DFT results

KC8 (Fddd) by r2SCAN+rVV10 -> volume 12 Å³ per atom
FeCl$_2$·2H$_2$O (Immm, orthorhombic) by r2SCAN+U+rVV10 -> volume 12 Å³ per atom; vs experiment: FeH4Cl2O2 (C2/m): volume 12.06 Å³/atom (diffraction)
KZnNiF7 (Imma) by DFT (r2SCAN) -> volume 14 Å³ per atom
AuCl$_2$Cs (R$\bar{3}$m, rhombohedral) by r2SCAN+rVV10 -> volume 33 Å³ per atom